Calculated properties

Ba₂ZnWO₆ in Fm-3m by a hybrid's calculation of manganese's light (HSE06 ΔSCF on r2SCAN+U's structure, scaled to measurement) -> Mn²⁺ photoluminescence (PL) energy 1.63 eV